GaS (R-3m): calculated and measured properties

### Lattice constant a
| source | value | notes |
|---|---|---|
| HSE06+D3 | 3.592 Å | calculated |
| rVV10 | 3.661 Å | calculated |
| PBE+D3(BJ) | 3.601 Å | calculated |
| r2SCAN+rVV10 | 3.589 Å | calculated |
| r2SCAN+D3(BJ) | 3.586 Å | calculated |
| expt. | 3.605 Å | 3-layer polytype, powder X-ray diffraction |

### Lattice constant c
| source | value | notes |
|---|---|---|
| HSE06+D3 | 23.7 Å | calculated |
| r2SCAN+rVV10 | 23.25 Å | calculated |
| PBE+D3(BJ) | 23.07 Å | calculated |
| r2SCAN+D3(BJ) | 23.21 Å | calculated |
| rVV10 | 23.22 Å | calculated |
| expt. | 23.45 Å | 3-layer polytype, powder X-ray diffraction |